BeMnO4Zn2 (space group I-42m) (uniaxial [110] strain of -0.8%) was studied in HSE06, where its V/N equals 10.6 Å³/atom.
Within PBEsol, HfNZr2 (space group C2) (uniaxial [100] strain of -1%) is found to have a V/N of 17.4 Å³/atom.
Within r2SCAN+SOC, LaO8ScTa2 (space group C2) is found to have a V/N of 12.4 Å³/atom.
CuGa5Te8 (space group P-42m) was studied in PET-OMat-S (machine-learned potential), where its V/N equals 31.3 Å³/atom.
CHf2N2Zr (space group Fmmm) was studied in HSE06, where its V/N equals 12.0 Å³/atom.
ordered Mg0.5Hg0.5S (space group R3m) (under 2 GPa pressure) was studied in PET-OMAD-S+D3(BJ) (machine-learned potential), where its V/N equals 22.4 Å³/atom.
dialuminum trisulfide (Al2S3) (space group C2/m) was studied in PET-MAD-S 1.6+D3(BJ) (machine-learned potential), where its V/N equals 18.6 Å³/atom.
Within MACE-MPA-0 (machine-learned potential), AgCo2Sc (space group P4/mmm) is found to have a V/N of 14.5 Å³/atom.
Within rMS-RPBEl, L21 AlNbRu2 (uniaxial [001] strain of -0.8%) is found to have a V/N of 14.5 Å³/atom. Measurements on unstrained AlNbRu2 (Fm-3m) find a volume of 14.43 Å³/atom (diffraction).
ordered In0.5Al0.5N (space group I-42d) was studied in AM05, where its V/N equals 12.7 Å³/atom.
Within PBEsol, AlCTaTi (space group P-6m2) is found to have a V/N of 13.8 Å³/atom.
AuCu (space group I41/amd) was studied in PBEsol, where its V/N equals 14.3 Å³/atom. When AuCu (P4/mmm) is measured, the volume is 14.39 Å³/atom (diffraction).